DFT results

compound; symmetry; functional; remark; theoretical band gap [eV]; expt.
rhombohedral Ag2Ta4O11; #167; hybrid DFT (HSE06); -; 4.1; band gap = 3.9 eV (powder)
orthorhombic AcMnO2S; #63; hybrid DFT (HSE06); -; 3.3; -
rhombohedral ordered Rb0.8Li0.2I; #166; hybrid DFT (HSE06); -; 4.7; -
hexagonal V2CuAl3; #194; DFT (r2SCAN); -; 0.3; -
MnTi4S8; P-3m1; hybrid DFT (HSE06); -; 0.5; -
monoclinic FeNi; #8; hybrid DFT (HSE06); -; 0.0; -
monoclinic C6H22Cl7N4Rh; #15; hybrid DFT (HSE06); -; 3.6; -
NdScNpO6; P-31c; hybrid DFT (HSE06); 4f levels left out; 3.9; -
monoclinic BiCo2GaS6; #11; DFT (r2SCAN); -; 0.5; -
monoclinic CoMn2Se4; #12; hybrid DFT (HSE06); -; 0.0; -
orthorhombic Cu3Au8Zn2; #65; DFT (r2SCAN); -; 0.0; -
cubic BaSrNbWO6; #216; hybrid DFT (HSE06); -; 0.2; -